{"formula": "CuFeS2", "sg": "I-42d, no. 122", "xc": "r²SCAN", "average volume per atom [Å³/atom]": 18, "measured": "volume = 18.22 Å³/atom (diffraction)"}
{"formula": "θ-Fe4Al13", "sg": "C2/m, no. 12", "xc": "r2SCAN+D4", "average volume per atom [Å³/atom]": 14}
{"formula": "scacchite (MnCl2)", "xc": "PBE0", "average volume per atom [Å³/atom]": 26}
{"formula": "skutterudite CeRu4P12", "xc": "revPBE+D3", "average volume per atom [Å³/atom]": 15}